* TiNbCSi in R3m, at p = 5 GPa: SevenNet-l3i5 (machine-learned potential) volume 13.1 Å³ per atom
* KFeCl3 in Pnma, (010) plane strained biaxially by +1.5%: DFT-PBEsol volume 22.8 Å³ per atom; vs measured: unstrained KFeCl3 (Pnma): volume 23.71 Å³/atom (diffraction)
* wurtz-stannite Li2CdSnS4, (001) plane strained biaxially by +3.6%: DFT-PBEsol volume 23.3 Å³ per atom; vs measured: unstrained Li2CdSnS4 (Pmn21): volume 22.48 Å³/atom (296 K, diffraction)
* ordered Cd0.2Zn0.8Te in I-4m2: DFT-PBE volume 30.8 Å³ per atom
* CaPdOS in Pmmm: MACE-MPA-0 (machine-learned potential) volume 17.5 Å³ per atom
* DyPtBi in F-43m: DFT-PBE (remark: not the ground state) volume 26.0 Å³ per atom
* Pd5CoSi2Ge in Amm2: DFT-PBEsol volume 13.7 Å³ per atom
* Pt2PdNiGe4 in Pm, at 3 GPa: WC volume 15.3 Å³ per atom